C<sub>3</sub>H<sub>9</sub>ClSi in P2<sub>1</sub>/m by HSE06+D3 (remark: doubtful) → hole effective mass m<sub>h</sub>* harmonically averaged over directions 2.151 m₀
YBrClI in P-1, -1% uniaxial strain along [010] by rVV10 (remark: doubtful) → hole effective mass m<sub>h</sub>* harmonically averaged over directions 0.744 m₀
In<sub>3</sub>TiSn<sub>2</sub>O<sub>6</sub> in C2/c by HISS (remark: doubtful) → near-E<sub>F</sub> spin polarization 10.60 %, largest atomic spin magnetic moment 0.900 μ_B
PF<sub>3</sub> (phosphorus trifluoride) in Ama2 by HSE06+D3 → electron band mass 1.77 m₀
alpha-vanadium pentoxide, +3% shear strain between [001] and [010] by MS-PBEl → hole effective mass m<sub>h</sub>* harmonically averaged over directions 2.602 m₀
LaNiGa3 in I4mm by PBEsol → mean atomic volume 18.4 Å³/atom
Ba<sub>2</sub>Zr<sub>2</sub>O<sub>5</sub> in P4/mmm by LDA (remark: without LO-TO splitting) → ω<sub>max</sub>(Γ) 580 cm⁻¹
Pt<sub>4</sub>Cd<sub>3</sub>Al in I4/mmm by PBEsol → DOS near E<sub>F</sub> (about ±0.2 eV) 0.248 states/eV per atom, G<sub>H</sub> 62.22 GPa, Hill Young's modulus E<sub>H</sub> 167.1 GPa, elastic constant C<sub>11</sub> 234.9 GPa, elastic constant C<sub>12</sub> 146.4 GPa, elastic constant C<sub>13</sub> 146.3 GPa
Y<sub>5</sub>AgSe<sub>8</sub> in I-4 by MS2 → median optical transition energy 4.546 eV
Mg<sub>2</sub>AgAu<sub>3</sub>Zn<sub>10</sub> in Cm by HSE06 → calculated E<sub>gap</sub> 0.00 eV
TiRu<sub>7</sub> in Fm-3m by PBEsol+DMFT → largest persistent d-electron local moment in the paramagnet 0.137 μ_B, highest instantaneous on-site magnetic moment of the d electrons 1.595 μ_B, quasiparticle mass renormalisation 1.214
pyrite-type MgTe2 in Pa-3 by rSCAN → mean atomic volume 29.6 Å³/atom; vs observed: volume = 28.89 Å³/atom (diffraction)
matlockite-type BaFBr in P4/nmm by PBEsol+D3 → lowest Γ-point phonon frequency excluding acoustic modes (imaginary reported as negative) 76.05 cm⁻¹
Sc<sub>4</sub>Fe<sub>3</sub>Pd in Cmmm by PBEsol (remark: doubtful: two programs disagree under PBEsol) → largest atomic spin magnetic moment 1.455 μ_B
HfZr2Pt4Bi4 in Ama2 by CAM-B3LYP (remark: doubtful: it includes the strain energy of another functional's geometry) → total-energy difference E − E(ordered I-42m) 3.379 meV atom⁻¹
RuCo<sub>2</sub>Ni<sub>2</sub>Si<sub>10</sub> in R3m, +2.4% uniaxial strain along [0001], other dimensions held by SevenNet-l3i5 (machine-learned potential) → ΔE vs. the undeformed cell 5.187 meV atom⁻¹, uniaxial normal stress (compression negative) 5.024 GPa